Computed values

Calculations on molybdenum germanide (Mo₂Ge) [P3̄1m, no. 162] with HISS yield a volume of 18.1 Å^3/atom. Calculations on ZnMg₃S₃Se [R3m, no. 160] with PBEsol yield a volume of 22.5 Å^3/atom. With optPBE-vdW, we obtain for sodium iodate [R3c, no. 161] a volume of 15.9 Å^3/atom. Experimentally, NaIO3 (Pna21) has a volume of 14.94 Å³/atom (diffraction). With vdW-DF2, we obtain for Hf₄N₄AtBr₃ [Fmm2, no. 42] a volume of 24.1 Å^3/atom. Calculations on palladium tin antimonide (PdSnSb) [F4̄3m, no. 216] with BLYP yield a volume of 25.6 Å^3/atom. Calculations on HfCuAl intermetallic [P4/nmm, no. 129] with r2SCAN+SOC yield a volume of 16.5 Å^3/atom. Calculations on RbCrS2 [R3m] (-2% biaxial strain in the (10-10) plane) with MS-PBEl yield a volume of 21.6 Å^3/atom. Calculations on aluminium monoselenide [Fm3̄m, no. 225] with rev-vdW-DF2 yield a volume of 20.3 Å^3/atom. Calculations on magnesium zinc oxide (MgZnO₂) [I4₁/amd, no. 141] (pressure: 2.5 GPa) with vdW-DF3-opt1 yield a volume of 9.4 Å^3/atom. Calculations on LaPd₄Ag₂ intermetallic [I4/mmm, no. 139] with PET-OMAD-S (machine-learned potential) yield a volume of 17.8 Å^3/atom. With PBEsol, we obtain for Ga₃BP₄ [P4̄m2, no. 115] a volume of 17.7 Å^3/atom. Calculations on Fe3Pt6MnNi2 [C2/m] with MACE-MPA-0 (machine-learned potential) (remark: not the ground state) yield a volume of 14.0 Å^3/atom. Calculations on MgZr₃Pt₂CuAl₂ [Amm2, no. 38] with PBEsol yield a volume of 17.4 Å^3/atom. With PET-OMat-S+D3(BJ) (machine-learned potential), we obtain for Li₂ClI [I4̄2d, no. 122] (+1.5% (001) biaxial strain) a volume of 24.9 Å^3/atom. Calculations on Ta2S5 [C2/m] with PBEsol yield a volume of 29.4 Å^3/atom. Calculations on lutetium chromium oxide (Lu₂CrO₆) [I4̄2m, no. 121] with rev-vdW-DF2+U yield a volume of 13.0 Å^3/atom.